Relaxed structures from a DFT study of W on Zr's site in ZrSiO4 (I41/amd)

They can include metastable forms and reference structures, such as a clean host or a free molecule. Learned potentials proposed many of the starting structures, and made any amorphous part.

A periodic cell (O168Si42WZr41, charge +1, atomic moments summing to 1 μB), relaxed in r2SCAN with forces of up to 0.11 eV/Å left:
252
Lattice="-13.2452 0 5.988 -6.6226 -13.2452 0 3.3113 3.3113 14.9701" pbc="T T T"
O -4.603 -8.278 0.312
Si -3.311 -4.967 0.748
O -6.622 -12.753 1.161
O -6.623 -10.298 1.184
O -9.938 -12.806 1.823
O -3.317 -6.192 1.815
O -3.308 -3.75 1.822
Si -6.623 -11.543 2.248
Si -6.622 -5.013 2.247
Zr -3.311 -1.655 2.243
O -7.789 -8.278 2.547
O -5.459 -8.279 2.547
O -5.406 -1.671 2.665
O -1.216 -1.642 2.665
O -12.026 -11.584 3.319
O -7.845 -11.568 3.312
O -7.844 -4.988 3.312
O -5.4 -4.988 3.312
Zr -9.936 -11.593 3.741
Si -6.624 -8.278 3.708
Zr -9.935 -4.962 3.74
Zr -3.307 -4.963 3.739
Si -6.624 -1.663 3.742
O -9.903 -9.489 4.152
O -9.903 -7.067 4.151
O -3.344 -7.067 4.151
O -9.933 -2.875 4.168
O -3.31 -2.874 4.165
O -3.312 -0.437 4.165
O -13.26 -9.497 4.818
O -6.624 -9.495 4.77
O -13.259 -7.061 4.817
O -6.624 -7.061 4.77
O -6.623 -2.882 4.815
O -6.622 -0.441 4.811
O 0 -0.43 4.814
Zr -13.246 -11.594 5.239
Zr -6.622 -11.595 5.234
Si -9.927 -8.278 5.237
Zr -13.245 -4.964 5.239
Zr -6.621 -4.961 5.234
Si -9.934 -1.655 5.241
Si -3.311 -1.656 5.24
O -17.781 -11.584 5.669
O -15.34 -11.592 5.661
O -11.151 -11.583 5.661
O -8.714 -11.589 5.66
O -11.15 -4.976 5.66
O -8.711 -4.97 5.661
O -4.53 -4.969 5.66
O -2.092 -4.975 5.659
O -15.393 -8.277 6.324
O -11.155 -8.278 6.298
O -8.708 -8.277 6.308
O -4.542 -8.278 6.308
O -8.714 -1.656 6.313
O -4.531 -1.658 6.312
O -2.092 -1.655 6.312
O -11.156 -1.649 6.312
Si -16.556 -11.589 6.736
Si -9.933 -11.589 6.736
Zr -13.249 -8.277 6.727
Zr -6.624 -8.279 6.734
Si -9.931 -4.969 6.735
Si -3.31 -4.969 6.734
Zr -13.244 -1.651 6.743
Zr -6.623 -1.655 6.74
O -6.623 -10.367 7.148
O -13.251 -10.366 7.159
O -13.25 -6.185 7.158
O -6.614 -6.189 7.151
O -6.615 -3.751 7.163
O -13.243 -3.743 7.161
O -6.621 0.438 7.158
O 0 0.44 7.16
O -16.561 -10.364 7.803
O -9.932 -10.368 7.808
O -9.93 -6.189 7.807
O -3.312 -6.187 7.81
O -3.309 -3.751 7.81
O -9.933 -3.748 7.806
O -9.932 0.439 7.811
O -3.311 0.436 7.81
Si -13.245 -11.587 8.232
Si -6.623 -11.584 8.231
Zr -16.535 -8.278 8.229
Zr -9.934 -8.279 8.232
Zr -3.311 -8.279 8.234
Si -13.244 -4.966 8.233
Si -6.617 -4.972 8.233
Zr -9.931 -1.656 8.232
Zr -3.311 -1.655 8.234
O -12.028 -8.275 8.647
O -14.464 -8.276 8.655
O -7.839 -8.278 8.657
O -5.403 -8.275 8.657
O -7.84 -1.655 8.659
O -5.4 -1.658 8.658
O -1.221 -1.657 8.659
O -12.028 -1.642 8.652
O -18.646 -11.569 9.301
O -14.465 -11.586 9.305
O -12.026 -11.588 9.306
O -14.464 -4.97 9.304
O -12.025 -4.967 9.306
O -7.838 -4.975 9.304
O -5.399 -4.975 9.316
O -1.22 1.664 9.304
O 1.219 1.663 9.304
Zr -16.553 -11.594 9.729
Si -13.24 -8.276 9.729
Si -6.621 -8.277 9.732
Zr -9.934 -4.968 9.726
Zr -3.31 -4.967 9.732
Si -6.62 -1.657 9.732
Si -0.001 -1.656 9.732
Si -13.244 -1.65 9.73
Zr -3.312 1.655 9.731
O -16.588 -9.489 10.139
O -9.937 -9.498 10.154
O -9.935 -7.06 10.153
O -3.312 -7.049 10.159
O -9.935 -2.876 10.152
O -3.312 -2.887 10.159
O -9.936 -0.437 10.155
O -3.311 -0.442 10.165
O -13.243 -9.496 10.801
O -6.615 -9.495 10.808
O -13.243 -7.057 10.802
O -6.621 -7.058 10.807
O -13.245 -2.87 10.801
O -6.62 -2.877 10.805
O -6.615 -0.439 10.807
O -0.008 -0.438 10.806
Zr -13.244 -11.588 11.227
Si -16.567 -8.278 11.224
Si -9.936 -8.279 11.228
Si -3.311 -8.268 11.231
Zr -13.241 -4.964 11.228
Zr -6.628 -4.967 11.233
Si -9.936 -1.658 11.227
Si -3.312 -1.667 11.23
Zr -0.001 1.656 11.227
O -17.777 -11.585 11.649
O -15.339 -11.58 11.649
O -11.149 -4.967 11.656
O -8.708 -4.967 11.652
O -4.528 -4.968 11.696
O -2.094 -4.968 11.697
O -4.53 1.655 11.654
O -2.091 1.656 11.653
O 2.09 1.655 11.653
O -15.344 -8.277 12.29
O -11.154 -8.277 12.304
O -8.716 -8.279 12.301
O -4.523 -8.246 12.316
O -11.154 -1.658 12.303
O -8.715 -1.659 12.299
O -4.523 -1.689 12.315
O -2.1 -1.689 12.316
Si -16.557 -11.586 12.724
Zr -13.246 -8.278 12.724
Zr -6.628 -8.281 12.728
Si -9.927 -4.967 12.725
Zr -13.245 -1.654 12.728
Zr -6.627 -1.653 12.727
Zr 0.005 -1.652 12.726
Si -3.311 1.659 12.725
Si -3.312 -4.967 12.758
O -13.245 -10.369 13.149
O -6.62 0.436 13.15
O -6.62 -10.37 13.151
O -13.25 -6.186 13.151
O -6.603 -6.189 13.155
O -13.251 -3.747 13.151
O -6.603 -3.746 13.155
O -0.004 0.435 13.152
O -16.559 -10.367 13.799
O -9.933 -10.374 13.804
O -9.919 -6.184 13.803
O -9.919 -3.75 13.803
O -9.933 0.439 13.796
O -3.311 0.435 13.799
O -3.312 -6.132 13.92
O -3.312 -3.803 13.919
Zr -9.936 -8.282 14.223
Zr -3.312 -8.3 14.226
Si -13.246 -4.967 14.224
Si -6.577 -4.967 14.22
Zr -9.934 -1.653 14.223
Zr -3.312 -1.635 14.225
Si -6.622 1.656 14.222
Si 0 1.656 14.224
O -14.468 -8.275 14.645
O -12.027 -8.276 14.649
O -7.84 -8.279 14.644
O -12.026 -1.656 14.648
O -7.839 -1.655 14.643
O -5.399 -8.272 14.652
O -5.398 -1.661 14.652
O -1.225 -1.662 14.651
O -14.463 -4.967 15.308
O -12.022 -4.967 15.293
O -7.787 -4.968 15.308
O -5.331 -4.967 15.283
O -7.842 1.657 15.296
O -5.401 1.651 15.296
O -1.221 1.65 15.296
O 1.221 1.661 15.296
Si -13.248 -8.277 15.719
Si -6.624 -8.278 15.719
Zr -9.93 -4.967 15.711
W -3.312 -4.967 15.718
Si -6.622 -1.656 15.718
Zr -9.934 1.656 15.72
Zr -3.312 1.65 15.725
O -9.933 -9.503 16.145
O -9.929 -7.059 16.142
O -9.928 -2.879 16.142
O -3.312 -0.493 16.13
O -9.933 -0.437 16.143
O -16.557 -9.492 16.154
O -3.311 -2.948 16.155
O -13.254 -9.495 16.794
O -13.25 -7.057 16.794
O -6.618 -7.053 16.786
O -13.247 -2.876 16.795
O -6.616 -2.881 16.785
O -6.625 -0.44 16.794
Si -9.933 -8.279 17.214
Zr -13.239 -4.967 17.222
Zr -6.646 -4.967 17.213
Si -9.932 -1.658 17.214
Zr -6.626 1.655 17.215
O -11.157 -4.968 17.636
O -8.72 -4.968 17.642
O -4.529 1.642 17.636
O -8.716 1.656 17.643
O -11.153 -8.277 18.287
O -15.345 -8.246 18.305
O -11.152 -1.658 18.287
O -8.714 -1.662 18.289
Zr -13.241 -8.281 18.714
Si -9.945 -4.968 18.713
Si -9.936 1.652 18.713
O -13.265 -6.188 19.142
O -13.265 -3.745 19.142
O -6.625 2.875 19.137
O -9.935 0.438 19.791
O -9.935 2.875 19.787
Si -13.291 -4.966 20.207
O -12.028 -1.654 20.631

A periodic cell (O168Si42WZr41, charge -1, atomic moments summing to 1 μB), relaxed in r2SCAN with forces of up to 0.12 eV/Å left:
252
Lattice="-13.2452 0 5.988 -6.6226 -13.2452 0 3.3113 3.3113 14.9701" pbc="T T T"
O -4.526 -8.292 0.366
Si -3.306 -4.966 0.746
O -6.627 -10.457 1.147
O -6.621 -12.854 1.188
O -9.934 -12.816 1.821
O -3.298 -6.18 1.825
O -3.31 -3.747 1.822
Si -6.621 -5.025 2.212
Zr -3.311 -1.658 2.246
Si -6.623 -11.629 2.252
O -7.848 -8.281 2.704
O -5.398 -8.274 2.707
O -5.399 -1.656 2.672
O -1.221 -1.67 2.676
O -12.03 -11.6 3.319
O -7.842 -11.613 3.328
O -7.836 -5.005 3.307
O -5.407 -5.007 3.309
Zr -9.935 -11.587 3.74
Zr -9.928 -4.975 3.737
Zr -3.316 -4.975 3.738
Si -6.622 -1.661 3.739
Si -6.625 -8.287 3.765
O -9.936 -9.505 4.174
O -9.94 -7.057 4.173
O -3.307 -7.057 4.175
O -9.928 -2.879 4.166
O -3.315 -2.879 4.168
O -3.311 -0.437 4.17
O -13.246 -9.503 4.814
O -6.624 -9.509 4.833
O -13.242 -7.062 4.815
O -6.626 -7.072 4.841
O -6.621 -2.883 4.808
O -6.622 -0.444 4.817
O 0 -0.447 4.818
Zr -13.247 -11.594 5.236
Zr -6.623 -11.595 5.243
Si -9.938 -8.281 5.239
Zr -13.243 -4.97 5.235
Zr -6.622 -4.978 5.227
Si -9.932 -1.66 5.239
Si -3.311 -1.659 5.239
O -17.768 -11.602 5.661
O -15.335 -11.593 5.668
O -11.156 -11.59 5.663
O -8.715 -11.589 5.666
O -11.152 -4.967 5.665
O -8.71 -4.967 5.662
O -4.533 -4.963 5.663
O -2.09 -4.964 5.667
O -15.34 -8.273 6.306
O -11.157 -8.282 6.314
O -8.72 -8.282 6.316
O -4.532 -8.282 6.317
O -11.149 -1.664 6.313
O -8.711 -1.66 6.311
O -4.531 -1.659 6.312
O -2.091 -1.66 6.311
Si -16.556 -11.594 6.74
Si -9.936 -11.589 6.734
Zr -13.257 -8.282 6.734
Zr -6.627 -8.283 6.747
Si -9.931 -4.969 6.734
Si -3.313 -4.964 6.737
Zr -13.244 -1.665 6.731
Zr -6.623 -1.663 6.734
O -13.246 -10.376 7.159
O -6.625 -10.375 7.168
O -13.242 -6.193 7.163
O -6.624 -6.19 7.168
O -13.241 -3.756 7.162
O -6.623 -3.749 7.158
O -6.625 0.431 7.162
O 0.001 0.431 7.164
O -16.551 -10.384 7.821
O -9.936 -10.372 7.81
O -9.931 -6.188 7.808
O -3.314 -6.187 7.804
O -9.93 -3.751 7.809
O -3.312 -3.745 7.811
O -9.932 0.427 7.809
O -3.313 0.434 7.799
Si -13.247 -11.593 8.233
Zr -16.573 -8.279 8.225
Zr -9.94 -8.28 8.233
Zr -3.313 -8.277 8.236
Si -13.243 -4.974 8.235
Si -6.623 -4.966 8.234
Zr -9.935 -1.66 8.234
Zr -3.31 -1.657 8.238
Si 0 1.651 8.237
O -14.467 -8.284 8.655
O -12.027 -8.282 8.661
O -7.846 -8.284 8.664
O -5.407 -8.282 8.663
O -12.022 -1.67 8.665
O -7.842 -1.668 8.656
O -5.406 -1.658 8.658
O -1.217 -1.659 8.658
O -18.65 -11.612 9.316
O -14.466 -11.591 9.306
O -12.027 -11.591 9.304
O -14.461 -4.968 9.309
O -12.022 -4.973 9.307
O -7.843 -4.965 9.306
O -5.402 -4.963 9.304
O -1.22 1.652 9.307
O 1.221 1.657 9.307
Zr -16.558 -11.587 9.734
Si -13.25 -8.283 9.728
Si -6.627 -8.281 9.737
Zr -9.93 -4.968 9.734
Zr -3.31 -4.97 9.738
Si -13.244 -1.667 9.732
Si -6.625 -1.658 9.732
Si 0.004 -1.658 9.732
Zr -3.312 1.654 9.728
O -3.314 -7.069 10.134
O -3.312 -0.434 10.122
O -16.559 -9.503 10.162
O -9.936 -9.498 10.157
O -9.935 -7.06 10.156
O -9.931 -2.877 10.157
O -3.311 -2.87 10.177
O -9.93 -0.437 10.156
O -13.248 -9.501 10.804
O -6.619 -9.5 10.809
O -13.249 -7.063 10.803
O -6.632 -7.058 10.804
O -13.243 -2.883 10.808
O -6.617 -2.876 10.806
O -6.646 -0.43 10.792
O 0.024 -0.43 10.792
Si -16.558 -8.28 11.229
Si -9.935 -8.278 11.229
Si -3.313 -8.264 11.234
Zr -13.245 -4.972 11.228
Zr -6.612 -4.968 11.236
Si -9.929 -1.656 11.229
Si -3.31 -1.628 11.231
Zr -6.625 1.652 11.229
Zr 0.002 1.652 11.231
O -4.53 -5.022 11.636
O -2.091 -5.024 11.634
O -17.777 -11.592 11.66
O -15.339 -11.584 11.655
O -11.152 -4.971 11.654
O -8.711 -4.967 11.655
O -4.532 1.653 11.65
O -2.094 1.654 11.65
O 2.094 1.662 11.654
O -15.338 -8.281 12.303
O -11.157 -8.276 12.299
O -8.716 -8.277 12.301
O -4.531 -8.24 12.308
O -11.151 -1.656 12.299
O -8.712 -1.659 12.302
O -4.553 -1.558 12.266
O -2.068 -1.557 12.266
Zr -13.246 -8.282 12.725
Zr -6.623 -8.272 12.729
Si -9.931 -4.97 12.727
Si -3.31 -4.924 12.72
Zr -13.242 -1.663 12.727
Zr -6.61 -1.655 12.727
Zr -0.009 -1.654 12.725
Si -9.934 1.656 12.73
Si -3.312 1.656 12.726
O -13.244 -6.189 13.15
O -13.242 -3.751 13.149
O -6.638 0.443 13.145
O 0.014 0.443 13.144
O -13.245 -10.368 13.152
O -6.625 -10.367 13.151
O -6.62 -6.185 13.155
O -6.594 -3.752 13.154
O -3.308 -3.565 13.542
O -16.557 -10.37 13.805
O -9.936 -10.362 13.789
O -9.934 -6.189 13.799
O -9.935 -3.749 13.797
O -9.933 0.436 13.8
O -3.313 0.455 13.814
O -3.311 -6.076 13.875
Zr -9.936 -8.283 14.226
Zr -3.313 -8.249 14.24
Si -13.241 -4.969 14.224
Si -6.595 -4.969 14.24
Zr -9.93 -1.659 14.223
Zr -3.31 -1.665 14.221
Si -6.626 1.657 14.223
Si 0.002 1.657 14.222
O -14.465 -8.279 14.648
O -12.028 -8.282 14.647
O -5.413 -8.289 14.643
O -12.024 -1.664 14.643
O -5.418 -1.634 14.634
O -1.202 -1.635 14.634
O -7.847 -8.278 14.65
O -7.85 -1.656 14.65
O -14.464 -4.967 15.29
O -12.022 -4.969 15.294
O -7.843 -4.959 15.289
O -5.411 -4.984 15.34
O -7.846 1.657 15.296
O -5.409 1.657 15.296
O -1.217 1.656 15.294
O 1.22 1.652 15.296
Si -13.246 -8.279 15.721
Si -6.626 -8.281 15.722
Zr -9.928 -4.969 15.723
Si -6.625 -1.653 15.716
Zr -3.311 1.634 15.718
Zr -9.935 1.658 15.727
W -3.305 -5.077 15.802
O -9.937 -9.506 16.142
O -9.937 -7.065 16.147
O -9.935 -2.874 16.143
O -3.31 -2.893 16.074
O -9.936 -0.434 16.146
O -16.556 -9.496 16.161
O -3.309 -0.439 16.168
O -13.255 -9.498 16.794
O -13.238 -7.059 16.791
O -6.633 -7.071 16.803
O -13.25 -2.876 16.793
O -6.633 -2.866 16.795
O -6.623 -0.432 16.791
Si -9.937 -8.288 17.215
Zr -13.252 -4.969 17.222
Zr -6.61 -4.968 17.206
Si -9.935 -1.656 17.217
Zr -6.622 1.656 17.218
O -11.157 -4.967 17.644
O -8.716 -4.971 17.637
O -8.713 1.655 17.644
O -4.533 1.656 17.642
O -11.156 -8.285 18.29
O -15.34 -8.238 18.296
O -11.154 -1.659 18.29
O -8.715 -1.654 18.289
Zr -13.249 -8.274 18.715
Si -9.934 -4.97 18.711
Si -9.933 1.666 18.717
O -13.249 -6.187 19.142
O -13.274 -3.753 19.14
O -6.622 2.873 19.139
O -9.934 0.439 19.783
O -9.932 2.888 19.784
Si -13.275 -4.97 20.225
O -12.015 -1.657 20.638

A periodic cell (O64Si16WZr15, charge +2), relaxed in HSE06:
96
Lattice="6.6226 -6.6226 5.988 6.6226 6.6226 5.988 -6.6226 -6.6226 5.988" pbc="T T T"
O -1.211 -1.657 2.657
O 1.212 -1.656 2.658
Si 0 -1.657 3.742
Zr 3.31 1.653 3.741
O 3.352 -2.874 4.174
O 3.352 -0.439 4.174
O 0 -2.868 4.826
O 0 -0.445 4.826
Zr -0.001 -4.972 5.235
Si 3.382 -1.656 5.237
O -4.543 -4.953 5.665
O -2.101 -4.966 5.653
O 2.102 -4.966 5.653
O 4.543 -4.953 5.665
O 4.543 1.639 5.665
O 2.102 1.653 5.652
O 2.192 -1.656 6.339
O 4.693 -1.656 6.285
Si -3.316 -4.963 6.736
Si 3.316 -4.963 6.736
Zr 0 -1.656 6.717
W 6.624 -1.656 6.735
Si 3.316 1.65 6.736
Zr 6.624 4.966 6.755
O 0.001 -6.187 7.142
O 6.623 -6.088 7.132
O 6.623 2.774 7.132
O 0 -3.744 7.154
O 6.623 -3.587 7.187
O 6.623 0.274 7.188
O -3.313 -6.178 7.819
O 3.313 -6.177 7.819
O -3.327 -3.736 7.806
O 3.327 -3.736 7.806
O 3.327 0.423 7.806
O 3.313 2.864 7.819
Zr -3.307 -8.279 8.234
Zr 3.307 -8.279 8.237
Si 0 -4.97 8.22
Si 6.623 -4.897 8.235
Si 6.623 1.584 8.236
Zr 3.27 -1.656 8.265
O 5.466 -1.657 8.527
O 7.78 -1.657 8.527
O -1.209 -1.657 8.647
O 1.209 -1.657 8.647
O -1.21 -8.279 8.692
O 1.211 -8.279 8.692
O -1.207 -4.98 9.313
O 1.208 -4.98 9.312
O 5.406 -4.927 9.297
O 7.84 -4.928 9.298
O 5.405 1.615 9.297
O 7.84 1.615 9.298
Zr 3.313 -4.97 9.731
Si 0 -1.656 9.73
Si 6.623 -1.657 9.703
Zr 3.314 1.657 9.73
Zr 9.933 1.657 9.729
Si 0 -8.279 9.757
O 3.324 -2.864 10.147
O 9.922 -2.864 10.147
O 3.324 -0.449 10.147
O 9.922 -0.449 10.147
O 3.272 -9.497 10.162
O 3.272 -7.061 10.162
O 0 -2.866 10.813
O 6.623 -2.867 10.768
O 0 -0.448 10.813
O 6.623 -0.446 10.768
O 0 -9.436 10.932
O 0 -7.122 10.932
Zr 0.001 -11.632 11.195
Si 3.241 -8.279 11.224
Zr 6.623 -4.964 11.225
Zr 0.001 -4.927 11.196
Si 3.314 -1.657 11.239
Si 9.932 -1.657 11.24
O 4.522 -4.97 11.641
O 2.08 -4.984 11.654
O 1.93 -8.279 12.272
O 4.431 -8.279 12.327
O 2.088 -1.657 12.305
O 4.531 -1.656 12.317
O 8.716 -1.656 12.317
O 11.158 -1.656 12.306
Si 3.307 -4.973 12.724
Zr 6.623 -1.657 12.724
O 6.623 -6.192 13.142
O 6.623 -3.749 13.131
O 3.296 -6.2 13.794
O 3.31 -3.758 13.807
Si 6.623 -4.966 14.208
Zr 3.353 -8.279 14.251
O 5.416 -4.955 15.301
O 7.831 -4.955 15.3

A periodic cell (O64Si16WZr15, charge +1, net moment 1 μB), relaxed in HSE06 with forces of up to 0.16 eV/Å left:
96
Lattice="6.6226 -6.6226 5.988 6.6226 6.6226 5.988 -6.6226 -6.6226 5.988" pbc="T T T"
O -1.212 -1.658 2.658
O 1.212 -1.657 2.659
Si 0 -1.657 3.742
Zr 3.31 1.652 3.743
O 3.326 -2.872 4.167
O 3.326 -0.442 4.166
O 0 -2.868 4.826
O 0 -0.446 4.825
Zr 0 -4.967 5.23
Si 3.352 -1.656 5.24
O -4.529 -4.968 5.662
O -2.094 -4.97 5.657
O 2.095 -4.97 5.657
O 4.53 -4.968 5.661
O 2.094 1.656 5.656
O 4.53 1.655 5.662
O 2.142 -1.657 6.328
O 4.599 -1.656 6.302
Si -3.31 -4.97 6.736
Si 3.311 -4.969 6.736
Zr 0 -1.653 6.733
W 6.623 -1.658 6.735
Si 3.309 1.656 6.735
Zr 6.624 4.966 6.741
O 0.001 -6.191 7.147
O 6.623 -6.136 7.143
O 6.623 2.822 7.144
O 0.001 -3.753 7.163
O 6.623 -3.682 7.17
O 6.623 0.369 7.17
O -3.309 -6.185 7.816
O 3.309 -6.184 7.815
O -3.311 -3.75 7.811
O 3.311 -3.75 7.811
O 3.311 0.436 7.81
O 3.309 2.871 7.814
Zr -3.313 -8.281 8.235
Zr 3.314 -8.28 8.24
Si 0.001 -4.977 8.231
Si 6.623 -4.928 8.233
Zr 3.288 -1.656 8.231
Si 6.623 1.615 8.234
O 5.461 -1.656 8.528
O 7.785 -1.657 8.528
O -1.21 -8.278 8.697
O 1.21 -8.278 8.697
O -1.214 -1.657 8.651
O 1.215 -1.658 8.651
O -1.209 -4.994 9.319
O 1.21 -4.994 9.319
O 5.407 -4.954 9.305
O 7.839 -4.954 9.306
O 5.405 1.641 9.305
O 7.84 1.641 9.305
Zr 3.316 -4.97 9.732
Si 0 -1.657 9.729
Si 6.623 -1.657 9.692
Zr 3.312 1.657 9.73
Zr 9.933 1.657 9.728
Si 0 -8.279 9.767
O 3.338 -2.864 10.139
O 9.907 -2.865 10.139
O 3.339 -0.448 10.14
O 9.907 -0.448 10.14
O 3.298 -9.496 10.155
O 3.298 -7.063 10.155
O 0 -2.87 10.809
O 6.624 -2.867 10.762
O 0 -0.443 10.809
O 6.623 -0.447 10.763
O 0 -9.441 10.931
O 0 -7.117 10.931
Zr 0.001 -11.613 11.227
Si 3.271 -8.279 11.227
Zr 6.621 -4.971 11.223
Zr 0 -4.944 11.226
Si 3.321 -1.656 11.229
Si 9.925 -1.657 11.229
O 2.092 -4.967 11.65
O 4.528 -4.966 11.645
O 2.025 -8.279 12.29
O 4.481 -8.28 12.316
O 2.096 -1.656 12.295
O 4.536 -1.656 12.312
O 8.711 -1.656 12.313
O 11.149 -1.656 12.297
Si 3.313 -4.966 12.724
Zr 6.622 -1.658 12.724
O 6.624 -3.744 13.136
O 6.623 -6.183 13.152
O 3.311 -6.186 13.798
O 3.313 -3.751 13.803
Zr 3.335 -8.278 14.218
Si 6.623 -4.958 14.219
O 5.414 -4.941 15.308
O 7.832 -4.941 15.308

A periodic cell (O64Si16WZr15, net moment 2 μB), relaxed in HSE06 with forces of up to 0.22 eV/Å left:
96
Lattice="6.6226 -6.6226 5.988 6.6226 6.6226 5.988 -6.6226 -6.6226 5.988" pbc="T T T"
O -1.213 -1.673 2.669
O 1.227 -1.668 2.67
Si 0.006 -1.675 3.739
Zr 3.332 1.648 3.744
O 3.338 -2.882 4.178
O 3.366 -0.455 4.169
O 0.009 -2.89 4.812
O 0.004 -0.469 4.831
Zr 0.007 -4.982 5.23
Si 3.378 -1.665 5.255
O -4.522 -4.989 5.659
O -2.09 -4.971 5.659
O 2.104 -4.977 5.658
O 4.536 -4.987 5.659
O 2.098 1.638 5.663
O 4.526 1.666 5.652
O 2.145 -1.658 6.322
O 4.597 -1.668 6.343
Si -3.307 -4.977 6.737
Si 3.321 -4.977 6.737
Zr 0.006 -1.667 6.727
Si 3.318 1.648 6.735
Zr 6.631 4.934 6.734
W 6.63 -1.778 6.894
O 0.01 -3.751 7.117
O 6.628 0.377 7.108
O 0.005 -6.188 7.179
O 6.628 -6.217 7.152
O 6.633 -3.815 7.153
O 6.631 2.825 7.165
O -3.292 -6.193 7.816
O 3.309 -6.192 7.817
O -3.336 -3.755 7.806
O 3.345 -3.755 7.805
O 3.316 0.432 7.815
O 3.323 2.861 7.817
Zr -3.295 -8.292 8.237
Zr 3.308 -8.291 8.243
Si 6.63 -5.02 8.245
Si 0.007 -4.943 8.226
Zr 3.303 -1.664 8.232
Si 6.63 1.579 8.211
O -1.207 -8.35 8.65
O 1.221 -8.342 8.65
O -1.207 -1.669 8.648
O 1.221 -1.667 8.648
O 5.437 -1.668 8.644
O 7.822 -1.662 8.644
O 5.414 -5.001 9.317
O 7.846 -5.006 9.318
O -1.229 -4.867 9.271
O 1.243 -4.872 9.272
O 5.414 1.602 9.301
O 7.844 1.598 9.301
Si 0.006 -8.228 9.737
Zr 3.308 -4.973 9.734
Si 0.007 -1.654 9.73
Zr 9.938 1.648 9.728
Zr 3.321 1.65 9.73
Si 6.63 -1.672 9.76
O 3.34 -2.871 10.143
O 9.915 -2.872 10.144
O 3.322 -0.45 10.148
O 9.941 -0.451 10.147
O 3.293 -9.505 10.166
O 3.277 -7.074 10.161
O 0.001 -6.873 10.558
O 0.007 -2.857 10.82
O 6.634 -2.895 10.807
O 6.627 -0.46 10.824
O 0.005 -0.429 10.794
O 0.008 -9.358 10.928
Zr 0.008 -11.588 11.229
Si 3.259 -8.288 11.242
Zr 0.006 -4.981 11.202
Zr 6.627 -4.991 11.237
Si 3.321 -1.663 11.231
Si 9.938 -1.663 11.23
O 2.11 -4.959 11.64
O 4.538 -4.976 11.652
O 2.04 -8.288 12.329
O 4.491 -8.289 12.311
O 2.103 -1.667 12.302
O 4.538 -1.664 12.306
O 8.722 -1.66 12.307
O 11.154 -1.669 12.303
Si 3.318 -4.974 12.723
Zr 6.629 -1.675 12.753
O 6.633 -3.772 13.129
O 6.628 -6.2 13.165
O 3.323 -6.191 13.8
O 3.308 -3.762 13.807
Zr 3.333 -8.285 14.22
Si 6.629 -4.967 14.225
O 5.42 -4.936 15.31
O 7.839 -4.94 15.31

A periodic cell (O64Si16WZr15, charge -1, net moment 1 μB), relaxed in HSE06 with forces of up to 0.12 eV/Å left:
96
Lattice="6.6226 -6.6226 5.988 6.6226 6.6226 5.988 -6.6226 -6.6226 5.988" pbc="T T T"
O -1.226 -1.661 2.673
O 1.227 -1.661 2.673
Si 0 -1.664 3.733
Zr 3.326 1.662 3.736
O 3.331 -2.872 4.173
O 3.359 -0.444 4.166
O 0 -2.882 4.801
O 0 -0.452 4.82
Zr 0 -4.969 5.224
Si 3.366 -1.656 5.257
O -4.521 -4.986 5.645
O 4.521 -4.986 5.645
O 4.512 1.679 5.639
O -2.093 -4.961 5.656
O 2.094 -4.961 5.656
O 2.089 1.654 5.657
O 2.118 -1.647 6.307
O 4.557 -1.665 6.359
Si -3.315 -4.967 6.73
Si 3.315 -4.967 6.73
Zr 0 -1.657 6.72
Si 3.311 1.661 6.727
Zr 6.623 4.934 6.724
W 6.623 -1.802 6.933
O 6.622 -3.88 7.106
O 0.001 -3.742 7.108
O 6.623 0.427 7.064
O 6.623 -6.256 7.16
O 0 -6.174 7.184
O 6.623 2.866 7.177
O -3.299 -6.183 7.808
O 3.299 -6.183 7.808
O -3.349 -3.748 7.801
O 3.349 -3.749 7.801
O 3.299 0.451 7.809
O 3.318 2.876 7.807
Zr -3.299 -8.281 8.236
Zr 3.299 -8.281 8.238
Si 6.623 -5.04 8.228
Si 0 -4.927 8.228
Zr 3.321 -1.65 8.224
Si 6.623 1.593 8.19
O -1.214 -8.343 8.63
O 1.214 -8.343 8.63
O -1.214 -1.657 8.637
O 1.215 -1.657 8.637
O 5.385 -1.589 8.709
O 7.863 -1.588 8.71
O 5.407 -5.003 9.307
O 7.838 -5.003 9.307
O -1.247 -4.826 9.255
O 1.248 -4.826 9.255
O 5.411 1.614 9.292
O 7.835 1.614 9.292
Si 0 -8.226 9.733
Zr 3.297 -4.96 9.726
Si 0 -1.643 9.72
Zr 3.317 1.658 9.722
Zr 9.929 1.658 9.721
Si 6.623 -1.645 9.758
O 3.329 -2.863 10.143
O 9.917 -2.863 10.143
O 3.292 -9.495 10.161
O 3.264 -7.066 10.154
O 3.291 -0.43 10.152
O 9.956 -0.43 10.152
O 0 -6.805 10.427
O 6.623 -2.884 10.796
O 0 -2.845 10.812
O 0 -0.417 10.783
O 6.623 -0.443 10.845
O 0 -9.383 10.872
Zr 0 -11.561 11.22
Si 3.257 -8.279 11.244
Zr 0.001 -4.984 11.21
Zr 6.623 -4.975 11.22
Si 3.31 -1.651 11.222
Si 9.936 -1.651 11.222
O 4.535 -4.968 11.646
O 2.111 -4.944 11.628
O 2.066 -8.287 12.346
O 4.504 -8.27 12.295
O 2.101 -1.661 12.301
O 11.145 -1.661 12.302
O 4.529 -1.649 12.295
O 8.717 -1.649 12.295
Si 3.313 -4.961 12.716
Zr 6.623 -1.659 12.744
O 6.623 -3.762 13.115
O 6.623 -6.185 13.152
O 3.324 -6.172 13.797
O 3.304 -3.746 13.795
Zr 3.303 -8.273 14.212
Si 6.623 -4.955 14.215
O 5.407 -4.927 15.29
O 7.839 -4.928 15.29
